Simulation summary

Calculations on a (100)-oriented tetragonal InAl2PAs2 surface (I-4m2) (thickness t = 8.1 Å) with PBEsol yield an electron affinity χ of 4.26 eV. Calculations on a neutral germanium vacancy (next to 1 Ge and 3 Si) in trigonal ordered Si0.5Ge0.5 (P-3m1) (biaxially strained by -1.2% in the (0001) plane, cell of 32 atoms) with PBEsol yield a mean outward relaxation of the nearest neighbours around the defect of -0.286 Å and a maximum change in position of a host atom of 0.644 Å. Calculations on a two-dimensional crystal of AlGa5Se3S3 with PBEsol yield a maximum zone-centre phonon frequency ω_max of the modelled cell of 416.1 cm^-1 and a mixing enthalpy ΔH_mix with respect to Ga2SeS and Al2SeS in the same 2D structure of -2.807 meV per atom. With PBE, we obtain for a (11-20)-oriented WC-type NbN surface (P-6m2) (thickness t = 11.8 Å) a N(E) within ~0.2 eV of E_F of 0.426 states/eV per atom. Calculations on a two-dimensional crystal of monoclinic TaSnS4 (P2/m) (number of layers: 2) with PBE+D3(BJ) yield an energy of cleavage of 0.43 J m⁻². Calculations on InB5N6 (P31m) with PBEsol yield a D_calc of 4.949 g/cc, an average distance from each atom to its closest neighbor of 1.614 Å, a cell length a of 4.715 Å, a length of lattice vector c of 4.407 Å, a mean bond length at the In site for 4-fold coordination of 2.048 Å and a mean bond length at the B site for 4-fold coordination of 1.608 Å. Calculations on the (100) surface of BaLi2GeS4 (I-42m) (16.7 Å film) with vdW-DF-cx (remark: doubtful: it includes the strain energy of another functional's geometry) yield a specific surface energy of 0.64 J m⁻². With r2SCAN, we obtain for the (001) surface of HfSnO4 (P21/m) (13.6 Å film) an E_vac − E_VBM of 6.93 eV. Calculations on orthorhombic La2TeSO2 (Aem2) with MACE-MPA-0 (machine-learned potential) yield a bulk modulus B_0 of 83 GPa. In the lab, bulk Ge2SSe (alloy, Pnma) shows a band gap of 1.28 eV (optical absorption). With HSE06@PBE, we obtain for a sheet of Ge2SSe (P21/m) (4 layers) a calculated energy band gap of 1.65 eV. With r2SCAN, we obtain for a (11-20)-oriented trigonal W2MoTaN4 surface (P3m1) (thickness t = 4.3 Å) (remark: doubtful: it includes the strain energy of another functional's geometry) a specific surface energy of 2.83 J m⁻². Calculations on monoclinic ordered NbPSe0.75S0.25 (C2) with r2SCAN (remark: doubtful: it includes the strain energy of another functional's geometry) yield a heat of formation of -0.85 eV/atom. With LDA (VWN), we obtain for a bromine substitutional on sulfur in hexagonal Hf2S (P63/mmc) (1 of 8 replaced) a N(E) within ~0.4 eV of E_F of 0.516 states/eV per atom. With r2SCAN, we obtain for the (11-20) surface of Mg2SSe (R3m) (18.2 Å film) an E_vac − E_VBM of 6.52 eV. With RPBE, we obtain for a (001)-oriented orthorhombic CoNi2Si6 surface (Immm) (thickness t = 5.7 Å) an electron work function of 4.76 eV. With PBE, we obtain for a silicon substitutional on phosphorus (next to 1 Al and 3 Ga) in monoclinic AlInGa4P4As2 (Cm) (1 of 12 replaced) (remark: doubtful: it includes the strain energy of another functional's geometry) a substitutional energy of 1.79 eV. With PBEsol, we obtain for WC-type MoP a N(E) within ~0.2 eV of E_F of 0.406 states/eV per atom and a ⟨v_F⟩ of 6.037 10⁵ m/s. With SevenNet-l3i5 (machine-learned potential), we obtain for a (100)-oriented orthorhombic ordered Ga0.8Al0.2P surface (Imm2) (thickness t = 5.8 Å) a specific surface energy of 0.80 J m⁻². With LDA, we obtain for a sheet of SbVS4 (P2/m) (2 layers) (remark: doubtful) an electron work function of 5.74 eV. Calculations on triclinic InAlO3 (P1) with r2SCAN yield a cell length a of 3.092 Å, a length of lattice vector b of 6.205 Å and a length of lattice vector c of 6.402 Å. When unstrained BPS4 (alloy, Ibam) is measured, the band gap is 3.3 eV (UV-vis-NIR spectroscopy). With r²SCAN+D3(BJ), we obtain for orthorhombic BPS4 (I222) (biaxially strained by +2.4% in the (001) plane) a calculated widest gap in the density of states around E_F of 2.266 eV and a calculated E_gap (HOMO-LUMO) of 2.266 eV. Calculations on AgZr2 (I4/mmm) with PBE yield a calculated energy band gap of 0.00 eV. Calculations on a (10-10) film of SnCu (about 7 Å thick, with Al for the outermost Sn) with PBEsol yield an electron work function of 4.25 eV. Calculations on Pb substituting for Sb in pyrite-type PtSb2 (Pa-3) (12.5% Pb) with r2SCAN yield a N(E) within ~0.4 eV of E_F of 0.340 states/eV per atom. With r2SCAN, we obtain for the (100) surface of SrCu2Sb2 (P4/nmm) (6.9 Å film) an electron work function of 4.20 eV. With LAK, we obtain for tetragonal CaPd2As2 (P4/mmm) a N(E) within ~0.4 eV of E_F of 0.366 states/eV per atom. Measurements on bulk AlAs (F-43m) find a smallest direct gap of 3.1 eV (0 K, at zone centre). With HSE06@PBE, we obtain for a (110)-oriented zinc-blende AlAs surface (F-43m) (thickness t = 12.2 Å) a calculated lowest direct bandgap of 2.305 eV. Calculations on neutral cadmium on the sulfur site in rhombohedral CdBe3SSe3 (R3m) (cell size N_atoms = 32) with PBE0@PBE (remark: doubtful) yield a net spin magnetization integrated over the cell of 2 μB. Calculations on a (11-20)-oriented rhombohedral ordered Zn0.5Hg0.5Se0.5Te0.5 surface (R3m) (thickness t = 8.6 Å) with r2SCAN yield an E_vac − E_VBM of 5.50 eV. With PBE, we obtain for a (10-10)-oriented hexagonal SiPb surface (P63mc) (thickness t = 11.5 Å) an electron work function of 4.46 eV. With PBE+D3(BJ), we obtain for a two-dimensional crystal of trigonal TiAsCl (P3m1) (1 monolayer) (remark: doubtful) an E_vac − E_VBM of 5.04 eV. Calculations on Y substituting for Hf in HfTaC2 (R-3m) (1 in 7) with MACE-MPA-0 (machine-learned potential) yield a substitutional energy of 1.78 eV.